Computed values

Task: estimate the PBE result for SiB4N5 [C2].
Answer: magnetic moment 0.00 μB/atom

Q: What does r²SCAN+U+rVV10 give for MnWBr5 [C2221]?
A: The atomic volume is 29.9 Å³/atom.

Task: estimate the r2SCAN result for Mn2S6O21 [R3].
Answer: magnetic moment 0.28 μB/atom

Task: estimate the r²SCAN+D4 result for B3N3Cl6 [R3].
Answer: theoretical density 2.12 g/cm^3 and energy relative to competing phases 316 meV per atom

Task: estimate the r2SCAN result for Mn3AsTe2 [R-3m].
Answer: ΔEf -0.45 eV per atom

Q: What does r²SCAN+U give for CoF3 (cobalt trifluoride) [Pbam]?
A: The ΔEf is -2.12 eV per atom.
As measured, CoF3 (R-3c) has a formation enthalpy of -187 kcal/mol (single crystal, 298 K).

Q: What does r²SCAN+rVV10 give for Ag3BiS3 [P-1]?
A: The ΔEf is -0.23 eV per atom.

Task: estimate the r²SCAN+rVV10, harmonic result for V2O5 (vanadium(V) oxide) [P21/m].
Answer: lowest zone-centre optical mode frequency calculated with r2SCAN (negative if imaginary) 18 1/cm, r2SCAN wavenumber of the highest optical mode at Γ excluding the non-analytical term 1121 1/cm, lowest phonon frequency at cell-doubling wave vectors from r2SCAN (negative values denote imaginary modes) 12 1/cm, largest imaginary phonon frequency (r2SCAN, given as negative, 0 if none) 0 1/cm, r²SCAN maximum phonon frequency ω_max 1123 1/cm and phonon DOS centroid (r2SCAN) 424 1/cm
Measurements on V2O5 (Pmmn) find a highest zone-centre phonon of 992 cm⁻¹ (Raman spectroscopy).

Q: What does r²SCAN linear response, Monte Carlo give for double perovskite Sr2CrOsO6 [R-3] (transition: Curie)?
A: The TC from linear-response Jij is 565 K.
As measured, it has a Curie temperature of 725 K.

Q: What does an optimally tuned hybrid (PBE-based, with a spin-orbit correction) give for Tl2BrCl [R-3m]?
A: The calculated smallest vertical gap minus fundamental gap at the optimally tuned hybrid level is 0.00 eV.

Q: What does HSE06 give for LuIrTeO6 [P312]?
A: The atomic volume is 12.3 Å³/atom.

Task: estimate the r2SCAN result for Zr5As3 [P63/mcm].
Answer: magnetic moment 0.13 μB/atom